DFT results

At the HSE level, Ag1 Au3 Zn2 (P4/mmm) shows a density of states within about 0.4 eV of the Fermi level of 0.219 states/eV per atom.
According to HSE06+D3(BJ), Bi1 O1 S2 Sb1 (P4/nmm) (remark: without LO-TO splitting) has a highest zone-center phonon of 520 cm⁻¹.
At the r2SCAN+D3(BJ)-ATM+SOC level, Ga1 In1 S4 Sr1 (P4/nbm) shows a formation energy of -1.33 eV per atom.
According to HSE, zinc-blende cobalt mononitride (-4.5% [110] uniaxial strain) has a density of states within about 0.2 eV of the Fermi level of 0.537 states/eV per atom, a mean Fermi velocity of 5.952 10⁵ m/s, an energy relative to the unstrained cell of 1.327 meV/atom and a uniaxial stress, positive in tension of -3.381 GPa.
At the PET-MAD-S 1.6+D3(BJ) (machine-learned potential) level, Cd1 Hg5 Se2 Te4 (C2) shows a transverse speed of sound in a polycrystal of 1.243 km/s and an elastic Debye temperature of 130.4 K.
At the GGA-PBEsol level, Al2Se3 (Cc) (-1% biaxial strain in the (001) plane) shows a volume of 24.1 Å³ per atom. Experiment gives unstrained Al2Se3 (Cc) a volume of 24.63 Å³/atom (diffraction).
According to GGA-PBEsol, Cu3 S4 Sb1 (P-43m) (+2.4% [111] uniaxial strain) has a lowest optical phonon at the zone centre (negative if imaginary) of 71.09 cm⁻¹.
At the MACE-MPA-0 (machine-learned potential) level, Eu1 Ge2 Ir1 (R-3m) shows a formation energy of -0.62 eV per atom.
At the SevenNet-0 (machine-learned potential) level, Co3 Ir1 Sb4 Te4 (R3) shows a transverse speed of sound in a polycrystal of 1.871 km/s and an elastic Debye temperature of 226.5 K.
According to optB88-vdW, Al4 Ge1 O8 (C2/m) (uniaxial [100] strain of +2%, laterally clamped) has a calculated smallest direct gap of 4.052 eV.
At the HSE level, TaPd6Al (P4/mmm) shows a density of states within about 0.2 eV of the Fermi level of 0.105 states/eV per atom, a shear modulus (Hill average) of 95.51 GPa, a Young's modulus (Hill average) of 246.9 GPa, an elastic constant C11 of 300.9 GPa, an elastic constant C12 of 148.7 GPa and an elastic constant C13 of 149.7 GPa.
At the MACE-MPA-0 (machine-learned potential) level, Cd3 Zr2 (P4/nmm) (in the unit cell of Zr$_2$Au$_3$) (remark: without LO-TO splitting) shows a highest zone-center phonon of 200 cm⁻¹.